Simulation summary

According to LDA, AsAt$_{3}$ [#148] (under 6 GPa) (remark: without LO-TO splitting) has a maximum zone-center phonon frequency (no LO-TO splitting) of 203 cm^-1. According to PBEsol, Cr$_{5}$Ga$_{2}$Zr [#115] (remark: without LO-TO splitting) has a maximum zone-center phonon frequency (no LO-TO splitting) of 330 cm^-1. At the r2SCAN level, Ga$_{3}$InP$_{3}$Sb [#156] (under 1 GPa) (remark: without LO-TO splitting) shows a maximum zone-center phonon frequency (no LO-TO splitting) of 371 cm^-1. According to PBEsol, CrFe$_{2}$Rh [#139] (remark: doubtful; without LO-TO splitting) has a maximum zone-center phonon frequency (no LO-TO splitting) of 263 cm^-1. At the GFN1-xTB (tight binding) level, S$_{5}$Se$_{3}$Zr$_{4}$ [#8] (remark: doubtful: it relaxed to a cell whose proportions differ from the given one's by over 8%; without LO-TO splitting) shows a maximum zone-center phonon frequency (no LO-TO splitting) of 283 cm^-1. According to HSE06, Se$_{4}$SnY$_{2}$ [#12] (remark: without LO-TO splitting) has a maximum zone-center phonon frequency (no LO-TO splitting) of 207 cm^-1. At the MACE-MPA-0 (machine-learned potential) level, CsSbS2 [R3m] (remark: without LO-TO splitting) shows a maximum zone-center phonon frequency (no LO-TO splitting) of 222 cm^-1. According to MACE-MPA-0 (machine-learned potential), CdCu$_{2}$Sr [#166] (remark: without LO-TO splitting) has a maximum zone-center phonon frequency (no LO-TO splitting) of 176 cm^-1. According to rVV10, F$_{6}$In$_{2}$Zr [#164] (under biaxial strain of -3.6% in the (0001) plane) (remark: without LO-TO splitting) has a maximum zone-center phonon frequency (no LO-TO splitting) of 551 cm^-1. According to vdW-DF3-opt2, Y2AsN [P4/mmm] (remark: without LO-TO splitting) has a maximum zone-center phonon frequency (no LO-TO splitting) of 288 cm^-1. At the MACE-MPA-0 (machine-learned potential) level, barium disilicide [#212] (under biaxial strain of +1% in the (111) plane) (remark: without LO-TO splitting) shows a maximum zone-center phonon frequency (no LO-TO splitting) of 298 cm^-1. When BaSi2 (orthorhombic, Pnma) is measured, the highest zone-centre phonon is 486 cm⁻¹ (film, Raman microscopy). At the PBEsol+D3(BJ) level, AlAs$_{4}$GaMgSn [#82] (under 4 GPa) (remark: without LO-TO splitting) shows a maximum zone-center phonon frequency (no LO-TO splitting) of 375 cm^-1. At the HSE12s level, InMgSc$_{2}$ [#47] (remark: without LO-TO splitting) shows a maximum zone-center phonon frequency (no LO-TO splitting) of 254 cm^-1. According to vdW-DF-C09, GeSe [Cmcm] (remark: without LO-TO splitting) has a maximum zone-center phonon frequency (no LO-TO splitting) of 299 cm^-1. In experiments on GeSe (gamma, hexagonal layered, P63mc), the highest zone-centre phonon is 269 cm⁻¹ (Raman spectroscopy). At the PBEsol level, CuMgPt$_{6}$ [#225] (remark: without LO-TO splitting) shows a maximum zone-center phonon frequency (no LO-TO splitting) of 298 cm^-1. According to HSE06+D3(BJ), hafnium triselenide [#11] ([100], [010] shear strain component = +0.75%) (remark: without LO-TO splitting) has a maximum zone-center phonon frequency (no LO-TO splitting) of 300 cm^-1. Measurements on unstrained HfSe3 (type B, P21/m) find a highest zone-centre phonon of 296 cm⁻¹ (Ag diatomic stretching mode, Raman scattering). At the r2SCAN level, calcium oxide ([110], [001] shear strain component = +1.5%) (remark: without LO-TO splitting) shows a maximum zone-center phonon frequency (no LO-TO splitting) of 292 cm^-1. Experimentally, unstrained CaO (Fm-3m) has a highest zone-centre phonon of 295 cm⁻¹ (infrared dielectric response). According to PBEsol, C$_{2}$GeSnV$_{2}$ [#156] (remark: without LO-TO splitting) has a maximum zone-center phonon frequency (no LO-TO splitting) of 603 cm^-1. At the PET-OMat-S (machine-learned potential) level, Ti2Sn [P63/mmc] (+3% biaxial strain in the (0001) plane) (remark: without LO-TO splitting) shows a maximum zone-center phonon frequency (no LO-TO splitting) of 277 cm^-1. According to r2SCAN, MoNb$_{2}$O$_{8}$ [#1] (under biaxial strain of +0.8% in the (001) plane) (remark: without LO-TO splitting) has a maximum zone-center phonon frequency (no LO-TO splitting) of 957 cm^-1. According to PBEsol, Ti2Ni [I4/mmm] (+2.4% biaxial strain in the (001) plane, other dimensions held) (remark: without LO-TO splitting) has a maximum zone-center phonon frequency (no LO-TO splitting) of 307 cm^-1. At the HSE06 level, CuHfMnRh [#216] (remark: without LO-TO splitting) shows a maximum zone-center phonon frequency (no LO-TO splitting) of 201 cm^-1. According to MACE-MPA-0 (machine-learned potential), AlGaY$_{2}$ [#225] (remark: without LO-TO splitting) has a maximum zone-center phonon frequency (no LO-TO splitting) of 226 cm^-1. At the PET-MAD-S 1.6 (machine-learned potential) level, As$_{2}$Ga$_{3}$InN$_{2}$ [#156] (remark: without LO-TO splitting) shows a maximum zone-center phonon frequency (no LO-TO splitting) of 628 cm^-1. At the PET-OMat-S (machine-learned potential) level, B$_{2}$Ga$_{2}$In$_{3}$P$_{7}$ [#160] (remark: without LO-TO splitting) shows a maximum zone-center phonon frequency (no LO-TO splitting) of 707 cm^-1. At the HSE12s level, NiAs-type aluminum phosphide [#194] (remark: without LO-TO splitting) shows a maximum zone-center phonon frequency (no LO-TO splitting) of 468 cm^-1. At the PBEsol level, ZnAl5 [P-1] (remark: without LO-TO splitting) shows a maximum zone-center phonon frequency (no LO-TO splitting) of 329 cm^-1. According to PBEsol, Ca$_{3}$I$_{3}$P [#6] (using the Cd$_{3}$PI$_{3}$ cell parameters) (remark: without LO-TO splitting) has a maximum zone-center phonon frequency (no LO-TO splitting) of 328 cm^-1. At the rVV10 level, ZrSSe [Pmn21] (on the lattice of TiSSe) (remark: without LO-TO splitting) shows a maximum zone-center phonon frequency (no LO-TO splitting) of 350 cm^-1. According to PBEsol, YCuTl5 [P4/mmm] (on the lattice of YCuIn5) (remark: without LO-TO splitting) has a maximum zone-center phonon frequency (no LO-TO splitting) of 163 cm^-1. According to PBEsol, Cu$_{2}$HgS$_{4}$Si [#7] ([001], [010] shear strain component = +4.5%) (remark: without LO-TO splitting) has a maximum zone-center phonon frequency (no LO-TO splitting) of 503 cm^-1. According to CHGNet 0.3.0 (machine-learned potential), Mg$_{2}$ScSn [#123] (remark: without LO-TO splitting) has a maximum zone-center phonon frequency (no LO-TO splitting) of 128 cm^-1.